DFT results

1. Sr3SeTe2 (space group P-3m1, trigonal): HSE06 (remark: doubtful) mean electron effective mass 0.36 m_e
2. ScRh4 (space group I4/m, tetragonal), (110) face, 4.3 Å film: rev-vdW-DF2 (remark: doubtful: it includes the strain energy of another functional's geometry) surface energy 2.51 J/m2
3. ordered In0.6Ga0.4N (space group Imm2, orthorhombic), neutral vacant indium site (Va_In) (site 1 of 2), 30-atom cell, from the pure elements: PBEsol formation energy 6.24 eV
4. AgInGa2 (space group P4/mmm, tetragonal), neutral silver-on-indium antisite (Ag_In), 32-atom cell, from the pure elements: SevenNet-0 (machine-learned potential) formation energy -0.02 eV
5. TaAuAg (space group P4/nmm, tetragonal), (110) face, 6.0 Å film: HSE06 work function 4.47 eV
6. Ba2Sr2IrS6 (space group R32, rhombohedral): r2SCAN reflectance at 589 nm 20.72 %, refractive index at 589 nm 2.666, extinction coefficient at 589 nm 0.113, refractive index at 193 nm 2.138, extinction coefficient at 193 nm 1.439
7. Y5Rh2Au (space group Fmmm, orthorhombic), cadmium replacing gold (Cd_Au), 1 in 4: HSE06 substitution energy 1.10 eV
8. SnPt3Se8 (space group P-3m1, trigonal), neutral platinum-on-selenium antisite (Pt_Se) (site 1 of 4), 36-atom cell, from the pure elements: r²SCAN+D3(BJ)-ATM+SOC (remark: doubtful: it includes the strain energy of another functional's geometry) formation energy 1.19 eV
9. ε-TaN (space group P-62m, hexagonal), gallium replacing tantalum (Ga_Ta) (6-fold site), 1 in 18: PBEsol substitution energy 4.23 eV
10. BaNbNiAs2 (space group I-4m2, tetragonal), phosphorus replacing arsenic (P_As), 1 in 10: r2SCAN substitution energy -0.36 eV
11. Nb2Mn3Pt (space group R-3m, rhombohedral), zinc replacing platinum (Zn_Pt), 1 in 4: SevenNet-0 (machine-learned potential) substitution energy 0.99 eV
12. ordered Ta0.5Nb0.5Co (space group P2_1/m, monoclinic): MACE-MPA-0 (machine-learned potential) bulk modulus 214 GPa
13. SrLa2SnO6 (space group P21/c), In substituting for Sn, 1 in 4: PBEsol substitution energy 1.51 eV
14. Zr3Ga7 (space group C2/m), (100) surface, 15.0 Å film: WC work function 3.73 eV
15. LiMg2InSe4 (space group Ama2, orthorhombic): mBEEF hole mass (harmonic mean over directions) 0.660 m_e
16. Hf5Ru4Co (space group P4/mmm, tetragonal), (101) face, 6.3 Å film: r2SCAN work function 3.63 eV
17. LaH2Cl (space group R-3m, rhombohedral), free-standing 2D crystal, 2 layers: HSE06+D3 height between the outermost atoms 17.17 Å, mean spacing of the layers 10.10 Å
18. RuZnSn4 (space group I4/mcm, tetragonal), neutral zinc-on-ruthenium antisite (Zn_Ru), 24-atom cell: PBEsol density of states within about 0.4 eV of the Fermi level 0.424 states/eV per atom
19. BaZnCl4 (space group Pbcn, orthorhombic), (001) face, 6.8 Å film: HSE12 calculated band gap 6.65 eV
20. HfTe5 (space group Cm, monoclinic), free-standing 2D crystal, 1 layer: HSE06+D3 mean distance to the nearest neighbour 2.885 Å, height between the outermost atoms 4.011 Å, lattice constant a 3.945 Å, lattice constant b 14.02 Å
21. CoCuAl (space group P2_1/m, monoclinic): PBEsol+DMFT largest lasting moment of a d shell in the paramagnet 0.895 μB, largest instantaneous moment of a d shell 1.566 μB
22. Hf2MoRu (space group P4/mmm, tetragonal), (110) face, 6.8 Å film: mBEEF work function 4.35 eV
23. Ti2PdN (space group R-3m, rhombohedral), (11-20) face, 5.9 Å film: r²SCAN+D3(BJ) surface energy 2.62 J/m2
24. MgIn3Sn2, (010) film, about 14 Å thick (on the ordered crystal's own axes), with Ge for the outermost Sn: TM (remark: doubtful) density of states within about 0.2 eV of the Fermi level 0.447 states/eV per atom
25. Pt3B (space group P6_322, hexagonal), phosphorus replacing boron (P_B), 1 in 6: SCAN density of states within about 0.4 eV of the Fermi level 0.451 states/eV per atom
26. ordered Mg0.5Cd0.5S0.5Se0.5 (space group Pm, monoclinic), (010) face, 6.2 Å film: SevenNet-l3i5 (machine-learned potential) surface energy 0.44 J/m2
27. δ′-Ti2N, bismuth replacing titanium (Bi_Ti), 1 in 20: r2SCAN substitution energy 5.35 eV
28. ordered MgCo2As1.5P0.5 (space group Amm2, orthorhombic): HSE06 density of states within about 0.4 eV of the Fermi level 0.277 states/eV per atom, spin polarisation near the Fermi level 9.47 %, largest spin moment on one atom 0.912 μB
29. V5W4Cr (space group P4/mmm, tetragonal), (110) face, 8.5 Å film: r²SCAN+rVV10 surface energy 3.39 J/m2
30. wolframite-type ZnMoO4, bromine replacing oxygen (Br_O) (2-fold site), 1 in 16: GW (G₀W₀@r²SCAN) calculated widest gap near the Fermi level 2.575 eV, calculated gap between filled and empty levels 2.575 eV; vs measured: undoped ZnMoO4 (P2/c): band gap = 3.17 eV (powder, diffuse reflectance)
31. Cd2GeSe4 (space group I-4, tetragonal): HSE12 calculated widest gap near the Fermi level 2.204 eV, calculated gap between filled and empty levels 2.204 eV
32. Mg2ZnS2Se (space group Cmc21), (100) surface, 17.9 Å film: r2SCAN surface energy 0.63 J/m2